First-principles data

- La-Mg-Cu-Zn compound LaMgCu2Zn2 [P-3m1]: DFT (r2SCAN) average volume per atom 18.6 Å³/atom
- Sc-Fe-Pd compound ScFe2Pd8 [C2/m]: DFT (r2SCAN) average volume per atom 14.9 Å³/atom
- C12H8MnN6O5 [P-1]: r²SCAN+rVV10 average volume per atom 9.8 Å³/atom
- C11H9NO4 [P-1]: r²SCAN+rVV10 average volume per atom 9.1 Å³/atom
- Zr2TiNi2Pd2As4 [Pm]: DFT (r2SCAN) average volume per atom 16.5 Å³/atom
- Y-Mn-Pd compound YMn3Pd12 [P4/mmm]: DFT (r2SCAN) average volume per atom 15.4 Å³/atom
- RbCaNdCl6 [P-31c]: r²SCAN+rVV10 average volume per atom 33.3 Å³/atom
- La-Sc-Pt compound LaSc2Pt2 [I4/mmm]: DFT (r2SCAN) average volume per atom 22.9 Å³/atom
- titanium manganese boride TiMnB [P-62m]: DFT (r2SCAN) average volume per atom 10.8 Å³/atom
- lead manganese platinum oxide PbMnPtO6 [P-31c]: DFT (r2SCAN) average volume per atom 11.4 Å³/atom
- neptunium americium oxide NpAm6O12 [R-3]: DFT (r2SCAN) average volume per atom 15.1 Å³/atom
- Ba2CuMgCr2F14 [C2/c]: r²SCAN+U average volume per atom 13.0 Å³/atom
- CoMn2(PO4)3 [P-1]: r²SCAN+U average volume per atom 11.7 Å³/atom
- Ti4Au2CN [P-3m1]: DFT (r2SCAN) average volume per atom 13.6 Å³/atom
- Zr-Mo-Al compound Zr3MoAl8 [R3m]: DFT (r2SCAN) average volume per atom 16.8 Å³/atom
- Pt5AgGe [P4/mmm]: DFT (r2SCAN) average volume per atom 16.1 Å³/atom
- InSiP3 [Pnma]: DFT (r2SCAN) average volume per atom 20.5 Å³/atom
- Sc4RuIn [C2/c]: DFT (r2SCAN) average volume per atom 22.9 Å³/atom
- potassium lithium mercury telluride KLiHgTe2 [I-4m2]: r²SCAN+rVV10 average volume per atom 30.4 Å³/atom
- AgMgGe2O6 [C2/c]: DFT (r2SCAN) average volume per atom 12.0 Å³/atom
- NASICON-type Na4Hf2Ge3O12: DFT (r2SCAN) average volume per atom 13.7 Å³/atom [lab value: volume 13.04 Å³/atom (diffraction)]
- nickel platinum silicide Ni8Pt2Si [C2/m]: DFT (r2SCAN) average volume per atom 11.5 Å³/atom
- lanthanum yttrium carbide La2YC6 [C2/m]: DFT (r2SCAN) average volume per atom 16.0 Å³/atom
- Sc4GaSiC2 [P-6m2]: DFT (r2SCAN) average volume per atom 16.8 Å³/atom